* Si2GeC (space group Cm): PBEsol smallest first-neighbour distance of carbon 1.898 Å, maximum first-shell C–neighbour separation r_max 2.030 Å
* GeZrCSn (space group P3m1): LDA average volume per atom 19.7 A^3/atom
* gamma-HMnO2 (space group P21/c): PBE+U directionally averaged hole effective mass (harmonic mean) 2.961 m_0, max. atomic spin moment m_s 3.861 μ_B
* Cu7GeSi (space group P3m1): PET-OMat-S (machine-learned potential) average volume per atom 12.4 A^3/atom
* CsAgO (space group I4/mmm), started as I4/m: PBE average volume per atom 28.8 A^3/atom [experimental value: volume = 26.96 Å³/atom (diffraction)]
* TiMg2GeO6 (space group R3): r2SCAN (remark: doubtful) directionally averaged hole effective mass (harmonic mean) 4.494 m_0
* Ge3Si3N8 (space group P-6): PBEsol (remark: without LO-TO splitting) highest Γ-point phonon frequency 977 1/cm
* NbAg5Sn2 (space group Pmm2): vdW-DF-C09 electronic DOS in a window of about ±0.2 eV centered on the Fermi energy 0.537 states/eV per atom
* IrTiO4 (space group Pmmm): rSCAN (remark: doubtful: it includes the strain energy of another functional's geometry) formation energy -2.14 eV atom⁻¹
* cubic ceria: r2SCAN average volume per atom 13.4 A^3/atom [experimental value: volume = 13.18 Å³/atom (298 K, diffraction)]
* MoN (molybdenum mononitride) (space group I4/mmm): PET-OMAD-S (machine-learned potential) (remark: doubtful: it includes the strain energy of another functional's geometry) energy relative to the P63mc phase 280.8 meV atom⁻¹
* LaLuGeI2, sheet, +1.2% biaxial strain in its plane: PBE directionally averaged hole effective mass (harmonic mean) 0.420 m_0